We ran DFT (PBEsol) on Ta2Ir2Au (P4/mbm) and found that its near-Fermi-level density of states (DOS, window half-width ≈ 0.4 eV) is 0.598 states/eV per atom.
When neutral Zn on the Ni site (Zn(Ni)) (4-fold site) in Y2Ni3ZnGa4 (P-4m2) (supercell size: 30 atoms) is calculated with DFT (PBEsol), the near-Fermi-level density of states (DOS, window half-width ≈ 0.4 eV) is 0.573 states/eV per atom.
We ran HSE06 hybrid DFT on MgCuIn4 (I4/mcm) and found that its near-Fermi-level density of states (DOS, window half-width ≈ 0.4 eV) is 0.260 states/eV per atom.
When LuFe4Ge2 (P42/mnm) is calculated with DFT (PBEsol), the near-Fermi-level density of states (DOS, window half-width ≈ 0.4 eV) is 0.883 states/eV per atom, the spin polarization ratio near the Fermi energy is -12.48 % and the max. atomic spin moment m_s is 0.993 μB. In experiments on it, the ordered moment is 0.44 μB (for Fe, in the low-temperature orthorhombic phase, by neutron diffraction).
When Mo4AlSi3Ge4 (Imm2) is calculated with DFT (PBEsol), the near-Fermi-level density of states (DOS, window half-width ≈ 0.4 eV) is 0.299 states/eV per atom and the excess enthalpy over a mechanical mixture of I4mm MoAlGe and I4mm MoSiGe is -18.17 meV/atom.
We ran AM05 on Ga-site Sc (Sc(Ga)) in L12 Fe3Ga (1 of 8 replaced) and found that its near-Fermi-level density of states (DOS, window half-width ≈ 0.4 eV) is 0.754 states/eV per atom, its spin polarization ratio near the Fermi energy is -35.20 %, its net spin magnetization integrated over the cell is 54.92 μB and its max. atomic spin moment m_s is 2.306 μB.
We ran HSE06 hybrid DFT on neutral Pt on the Au site (Pt(Au)) (site 5 of 5) in PtAu15 (P-6m2) (supercell size: 32 atoms) and found that its near-Fermi-level density of states (DOS, window half-width ≈ 0.4 eV) is 0.281 states/eV per atom.
When Ta-site La (La(Ta)) (6-fold site) in ε-tantalum mononitride (P-62m) (1 of 18 replaced) is calculated with r2SCAN meta-GGA, the near-Fermi-level density of states (DOS, window half-width ≈ 0.4 eV) is 0.132 states/eV per atom.
When a neutral O-site vacancy (V(O)) (site 6 of 6) in CuGaSn3O8 (Cm) (supercell size: 26 atoms) is calculated with DFT (PBEsol), the near-Fermi-level density of states (DOS, window half-width ≈ 0.4 eV) is 0.156 states/eV per atom.
When a neutral Pu-on-Sr antisite in SrPuO4 (R-3m) (24-atom cell) is calculated with r2SCAN meta-GGA (remark: doubtful), the near-Fermi-level density of states (DOS, window half-width ≈ 0.4 eV) is 0.502 states/eV per atom and the spin polarization ratio near the Fermi energy is 99.74 %.
When the neutral Cu interstitial (Cu(i)) in NbWS2Se2 (Cm) (supercell size: 24 atoms) is calculated with HISS, the near-Fermi-level density of states (DOS, window half-width ≈ 0.4 eV) is 0.236 states/eV per atom.
We ran OFR2 on MoPt3 (P4/mmm) and found that its near-Fermi-level density of states (DOS, window half-width ≈ 0.4 eV) is 0.820 states/eV per atom.